Simulation summary

At the MACE-MPA-0 (machine-learned potential) level, HfZr4N5 in I4/m (+3.6% biaxial strain in the (100) plane) shows a volume of 12.7 Å³ per atom.

According to r2SCAN, Pt₄SiGe₃ in Pm (biaxial ε∥ = +1%, (100) plane) has a volume of 16.3 Å³ per atom.

At the PBEsol level, Zr4Al3 in P6/mmm (-1.2% biaxial strain in the (0001) plane) shows a volume of 19.0 Å³ per atom.

According to PBE, hexagonal diamond (carbon) (biaxial ε∥ = -0.8%, (0001) plane) has a volume of 5.6 Å³ per atom. Measurements on unstrained C (P63/mmc) find a volume of 5.56 Å³/atom (diffraction).

At the PET-OMat-S (machine-learned potential) level, Li2PbGeS4 in C2/m shows a volume of 20.9 Å³ per atom.

At the LDA level, Ge₂Ga₂Se₅ in P3̄m1 (under 2 GPa pressure) shows a volume of 20.0 Å³ per atom.

At the Vashishta (force field) level, high tridymite (silica) (biaxial ε∥ = +1%, (0001) plane) shows a volume of 17.4 Å³ per atom. In the lab, unstrained SiO2 (P63/mmc) shows a volume of 15.23 Å³/atom (diffraction).

At the PBE+D3(BJ) level, tungsten trisulfide (WS₃) in P4̄2₁m shows a volume of 30.0 Å³ per atom.

According to PET-OMat-S (machine-learned potential), indium scandium aluminum arsenide (In₂ScAlAs₄) in P3m1 has a volume of 27.9 Å³ per atom.

At the PET-OMAD-S (machine-learned potential) level, aluminum gallium oxide (AlGaO₃) in R3c shows a volume of 9.1 Å³ per atom.

According to PET-OMAD-S (machine-learned potential), GaSc3O6 in R3 (+1% biaxial strain in the (0001) plane) has a volume of 11.2 Å³ per atom.

According to PET-OMAD-S (machine-learned potential), CSi₃ in P3m1 has a volume of 14.5 Å³ per atom.

At the LDA level, Sr2ZrTiO6 in Fm-3m shows a volume of 12.6 Å³ per atom.

At the MEAM (force field) level, 21R-silicon carbide in R3m shows a volume of 10.4 Å³ per atom. As measured, SiC (P3m1) has a volume of 10.33 Å³/atom (diffraction).

At the LDA level, lithium calcium fluoride (LiCaF₃) in Pm3̄m shows a volume of 9.5 Å³ per atom.

According to PBE, rubidium copper tantalum nitride (RbCuTaN₂) in P4̄m2 has a volume of 18.8 Å³ per atom.

According to PET-OMat-S (machine-learned potential), RhCoAl2 in C2/m (remark: not the ground state) has a volume of 13.4 Å³ per atom.

According to r2SCAN, hafnium niobium nitride (HfNb₂N₃) in P3̄m1 (under 2.5 GPa pressure) has a volume of 10.9 Å³ per atom.

According to PBE, cadmium mercury zinc sulfide (Cd₃HgZn₂S₆) in Cm (-1.2% [100] uniaxial strain) has a volume of 24.1 Å³ per atom.

According to r2SCAN, Zr₂CN in C2/m (biaxial ε∥ = +3.6%, (001) plane) has a volume of 13.3 Å³ per atom.

According to PBE, BaSrOSe in P4/mmm has a volume of 27.7 Å³ per atom.

At the r2SCAN level, Ta2AgCu3 in P3m1 shows a volume of 15.1 Å³ per atom.

According to PBE, platinum cobalt nickel silicide (PtCoNiSi₆) in I4mm has a volume of 14.1 Å³ per atom.

According to r2SCAN, Ba2ZrTiO6 in Fm-3m (-1% biaxial strain in the (001) plane) has a volume of 13.6 Å³ per atom.